Computed values

## GdInTeO6 (P321)
BEEF-vdW results
remark: the magnetic order is undecided
largest atomic moment: 6.82 μB
magnetisation: 0.22 T
lead of parallel spins over the best other order: 0.0 meV per magnetic atom

## Sr8Ca7CrO16 (P-1)
r2SCAN0 results
largest atomic moment: 3.30 μB
magnetisation: 0.10 T
lead of parallel spins over the best other order: 0.0 meV per magnetic atom

## GdAgHg22Cd8S32 (P-42m)
r2SCAN+rVV10 results
remark: the magnetic order is undecided
largest atomic moment: 6.97 μB
magnetisation: 0.05 T
lead of parallel spins over the best other order: 0.0 meV per magnetic atom

## L12 NiPt3
r²SCAN results
largest atomic moment: 1.08 μB
magnetisation: 0.00 T
size of the spin polarisation at Fermi level: 0.00 %
lead of parallel spins over the best other order: -24 meV per magnetic atom

## Ni2IrPt2 (P2/m)
r²SCAN results
largest atomic moment: 1.03 μB
magnetisation: 0.51 T
size of the spin polarisation at Fermi level: 39 %
lead of parallel spins over the best other order: 25 meV per magnetic atom

## KNd12Co12Si12 (Cmmm)
r2SCAN+rVV10 results
remark: 4f moments left out
largest atomic moment: 0.78 μB
magnetisation: 0.00 T
size of the spin polarisation at Fermi level: 0.00 %
lead of parallel spins over the best other order: -11 meV per magnetic atom

## GdAuO3 (Pbcm)
r²SCAN results
largest atomic moment: 6.87 μB
magnetisation: 0.00 T
lead of parallel spins over the best other order: -1 meV per magnetic atom

## Cd2Al4Cr3Te12 (C2/m)
r2SCAN+rVV10 results
remark: the magnetic order is undecided
largest atomic moment: 3.44 μB
lead of parallel spins over the best other order: 1 meV per magnetic atom

## Na2CaNi (Cmcm)
r²SCAN results
remark: the magnetic order is undecided
largest atomic moment: 0.24 μB
magnetisation: 0.00 T
size of the spin polarisation at Fermi level: 0.00 %
lead of parallel spins over the best other order: 0.0 meV per magnetic atom

## orthorhombic LuFeO3 (Pnma)
r2SCAN+U results
largest atomic moment: 3.93 μB
magnetisation: 0.00 T
lead of parallel spins over the best other order: -197 meV per magnetic atom
expt.: saturation magnetisation 0.0119 T (orthoferrite, weak net moment); LuFeO3 (P63cm): ordered moment 2.84 μB (for Fe, at 6 K, by neutron diffraction, on a bulk sol-gel sample)

## Gd2MgThO6 (Cmc21)
r²SCAN results
largest atomic moment: 6.86 μB
magnetisation: 0.00 T
lead of parallel spins over the best other order: -1.4 meV per magnetic atom

## Lu2Y5Ni2 (C2/c)
r2SCAN+rVV10 results
remark: the magnetic order is undecided
largest atomic moment: 0.40 μB
magnetisation: 0.07 T
size of the spin polarisation at Fermi level: 8 %

## Fe4GaBi (P-62m)
r²SCAN results
largest atomic moment: 2.73 μB
magnetisation: 1.20 T
size of the spin polarisation at Fermi level: 45 %

## ScTi2Tc2 (R-3m)
r²SCAN results
largest atomic moment: 0.48 μB
magnetisation: 0.00 T
size of the spin polarisation at Fermi level: 0.00 %
lead of parallel spins over the best other order: -6 meV per magnetic atom

## Mn2AsTe (P-6m2)
r²SCAN results
largest atomic moment: 4.04 μB
magnetisation: 0.00 T
size of the spin polarisation at Fermi level: 0.00 %
lead of parallel spins over the best other order: -20 meV per magnetic atom

## OsNb8Mo3O32 (P1)
HSE06 results
remark: the magnetic order is undecided
largest atomic moment: 0.64 μB
magnetisation: 0.04 T

## KFe5Si2O12 (C2)
r2SCAN+U results
largest atomic moment: 3.96 μB
magnetisation: 0.00 T
lead of parallel spins over the best other order: -75.6 meV per magnetic atom

## TiTa3S6 (P6322)
r²SCAN results
largest atomic moment: 0.80 μB
magnetisation: 0.00 T
lead of parallel spins over the best other order: -63 meV per magnetic atom

## Ni2RuPt4Ag2 (P-3m1)
r²SCAN results
remark: the magnetic order is undecided
largest atomic moment: 1.09 μB
magnetisation: 0.27 T
size of the spin polarisation at Fermi level: 34 %
lead of parallel spins over the best other order: 2 meV per magnetic atom

## Zr26Pd27Sn25 (R3)
r²SCAN results
remark: the magnetic order is undecided
largest atomic moment: 0.12 μB
magnetisation: 0.01 T
size of the spin polarisation at Fermi level: 95 %

## Heusler Ni2MnSn (Fm-3m)
r²SCAN results
largest atomic moment: 3.84 μB
magnetisation: 0.95 T
size of the spin polarisation at Fermi level: 22 %
lead of parallel spins over the best other order: 83 meV per magnetic atom
expt.: saturation magnetisation 0.754 T (full Heusler, approximate value)

## VWSb (I4/mmm)
r²SCAN results
largest atomic moment: 0.65 μB
magnetisation: 0.00 T
size of the spin polarisation at Fermi level: 0.00 %
lead of parallel spins over the best other order: -9.3 meV per magnetic atom

## Ge2VO6 (C2/c)
r2SCAN+U results
largest atomic moment: 0.80 μB
magnetisation: 0.10 T
lead of parallel spins over the best other order: 1 meV per magnetic atom

## TlNi2GeO3(AsO4) (P-3)
r2SCAN+U+rVV10 results
largest atomic moment: 1.72 μB
magnetisation: 0.00 T
lead of parallel spins over the best other order: -3 meV per magnetic atom

## V3(PO4)2 (P4332)
r²SCAN results
largest atomic moment: 2.10 μB
magnetisation: 0.00 T
lead of parallel spins over the best other order: -275 meV per magnetic atom

## fresnoite-type Tl2V3O8
r2SCAN+U results
remark: the magnetic order is undecided
largest atomic moment: 0.66 μB
magnetisation: 0.05 T
lead of parallel spins over the best other order: 0.0 meV per magnetic atom

## α-Fe2O3 (R-3c)
r2SCANh results
largest atomic moment: 3.86 μB
magnetisation: 0.00 T
lead of parallel spins over the best other order: -284 meV per magnetic atom
expt.: ordered moment 5 μB (α, corundum, for Fe, approximate, neutron diffraction), saturation magnetisation 0.00276 T (hematite (α), weak parasitic ferromagnetism, approximate)

## Cu15O16 (P-1)
r2SCAN+U+rVV10 results
largest atomic moment: 0.63 μB
magnetisation: 0.00 T
size of the spin polarisation at Fermi level: 0.00 %
lead of parallel spins over the best other order: -33 meV per magnetic atom

## Mo2S3 (P21/m)
r²SCAN results
remark: the magnetic order is undecided
largest atomic moment: 0.10 μB
magnetisation: 0.02 T
size of the spin polarisation at Fermi level: 33 %
lead of parallel spins over the best other order: 4 meV per magnetic atom

## Sr2Bi3FeO12 (C2/m)
r²SCAN results
largest atomic moment: 2.33 μB
magnetisation: 0.00 T
lead of parallel spins over the best other order: -15 meV per magnetic atom

## Nb5CoGa2 (I4/mcm)
r²SCAN results
largest atomic moment: 0.80 μB
magnetisation: 0.00 T
size of the spin polarisation at Fermi level: 0.00 %
lead of parallel spins over the best other order: -9 meV per magnetic atom

## MnCo (Cmmm)
r²SCAN results
largest atomic moment: 3.39 μB
magnetisation: 0.00 T
size of the spin polarisation at Fermi level: 0.00 %
lead of parallel spins over the best other order: -93 meV per magnetic atom